Calculated properties

PBEsol gives Cr2Ti3 [No. 166] (on the lattice of Ti3Mo2) (remark: without LO-TO splitting) a highest zone-center phonon frequency of 253 cm-1.
MACE-MPA-0 (machine-learned potential) predicts that Hf3TiCN3 [Amm2] (remark: without LO-TO splitting) has a highest zone-center phonon frequency of 599 cm-1.
PET-OMAD-S (machine-learned potential) gives Ga5InBP7 [No. 160] (remark: without LO-TO splitting) a highest zone-center phonon frequency of 707 cm-1.
PBEsol gives KGaSiSeS3 [P1] (remark: without LO-TO splitting) a highest zone-center phonon frequency of 512 cm-1.
r²SCAN predicts that Sn3Ca2O8 [No. 12] (+1% uniaxial strain along [010]) (remark: without LO-TO splitting) has a highest zone-center phonon frequency of 625 cm-1.
PBEsol gives Ni2Sc2Si [No. 71] (remark: without LO-TO splitting) a highest zone-center phonon frequency of 391 cm-1.
HSE06 gives ScHfIrPd [F-43m] (remark: without LO-TO splitting) a highest zone-center phonon frequency of 237 cm-1.
PET-OMat-S (machine-learned potential) predicts that Hg2CuBS4 [No. 82] (+1.5% uniaxial strain along [100]) (remark: without LO-TO splitting) has a highest zone-center phonon frequency of 582 cm-1.
PET-OMat-S (machine-learned potential) predicts that PbCdRhIr [No. 216] (on the lattice of IrRhCdGa) (remark: without LO-TO splitting) has a highest zone-center phonon frequency of 210 cm-1.
r²SCAN gives CuRhMg4 [No. 97] (remark: without LO-TO splitting) a highest zone-center phonon frequency of 288 cm-1.
PET-MAD-S 1.6 (machine-learned potential) predicts that WMoSi4 [No. 65] (remark: without LO-TO splitting) has a highest zone-center phonon frequency of 439 cm-1.
r²SCAN gives NbAs (niobium arsenide) [No. 109] (-2.4% biaxial strain in the (100) plane) (remark: without LO-TO splitting) a highest zone-center phonon frequency of 276 cm-1. As measured, unstrained NbAs (non-centrosymmetric body-centred tetragonal (NbAs type), I41md) has a highest zone-centre phonon of 268.2 cm⁻¹ (single crystal, 300 K, polarized micro-Raman).
PET-OMAD-S (machine-learned potential) predicts that IrCrTa2 [No. 123] (remark: without LO-TO splitting) has a highest zone-center phonon frequency of 277 cm-1.
r²SCAN gives Ca3NF3 [No. 11] (remark: without LO-TO splitting) a highest zone-center phonon frequency of 510 cm-1.
PBEsol gives LaTaO4 [C2/c] (remark: without LO-TO splitting) a highest zone-center phonon frequency of 784 cm-1. Experimentally, LaTaO4 (P21/c) has a highest zone-centre phonon of 832 cm⁻¹ (polycrystal, 97.5% dense, infrared reflectivity fit).
r²SCAN gives InNbHf2C [No. 123] (remark: without LO-TO splitting) a highest zone-center phonon frequency of 637 cm-1.
PBEsol gives ZnCd2CaSe4 [No. 160] (at 1 GPa) (remark: without LO-TO splitting) a highest zone-center phonon frequency of 261 cm-1.
PBEsol predicts that BaSrFe2O6 [Fm-3m] (remark: without LO-TO splitting) has a highest zone-center phonon frequency of 516 cm-1.
PBEsol gives Cu4ScMg [No. 216] (+1% uniaxial strain along [111]) (remark: without LO-TO splitting) a highest zone-center phonon frequency of 306 cm-1.
r²SCAN predicts that Al2CO (aluminum monoxycarbide) [No. 166] (remark: without LO-TO splitting) has a highest zone-center phonon frequency of 789 cm-1.
PET-MAD-S 1.6 (machine-learned potential) gives YAcNa2S4 [No. 10] (at 4.5 GPa) (remark: without LO-TO splitting) a highest zone-center phonon frequency of 316 cm-1.
PBEsol predicts that PdKCsGe2 [No. 187] (+2% biaxial strain in the (10-10) plane, other dimensions held) (remark: without LO-TO splitting) has a highest zone-center phonon frequency of 359 cm-1.
PBEsol predicts that LuCuSe2 [C2/m] (remark: without LO-TO splitting) has a highest zone-center phonon frequency of 213 cm-1.
r²SCAN gives SnGe2Se6 [No. 15] (remark: without LO-TO splitting) a highest zone-center phonon frequency of 303 cm-1.
HSE06 predicts that HgAlSc2 [No. 225] (on the lattice of Sc2AlIn) (remark: without LO-TO splitting) has a highest zone-center phonon frequency of 257 cm-1.
PBEsol gives InZn2Rh [No. 119] (remark: without LO-TO splitting) a highest zone-center phonon frequency of 199 cm-1.
rVV10 gives CH5NO2 [No. 7] (at 4 GPa) (remark: without LO-TO splitting) a highest zone-center phonon frequency of 3199 cm-1.
r²SCAN gives chalcopyrite AgAlS2 [I-42d] (+2.4% biaxial strain in the (110) plane, other dimensions held) (remark: without LO-TO splitting) a highest zone-center phonon frequency of 415 cm-1.
Stillinger-Weber (force field) gives Hg4SSeTe2 [I-42m] (remark: without LO-TO splitting) a highest zone-center phonon frequency of 324 cm-1.
MACE-MPA-0 (machine-learned potential) gives Cu3IrTi4 [No. 99] (remark: without LO-TO splitting) a highest zone-center phonon frequency of 275 cm-1.
optB88-vdW gives Al2W [No. 63] (remark: without LO-TO splitting) a highest zone-center phonon frequency of 403 cm-1.
PBEsol gives Co2Ru2YLaB4 [No. 21] (-0.75% uniaxial strain along [100]) (remark: without LO-TO splitting) a highest zone-center phonon frequency of 725 cm-1.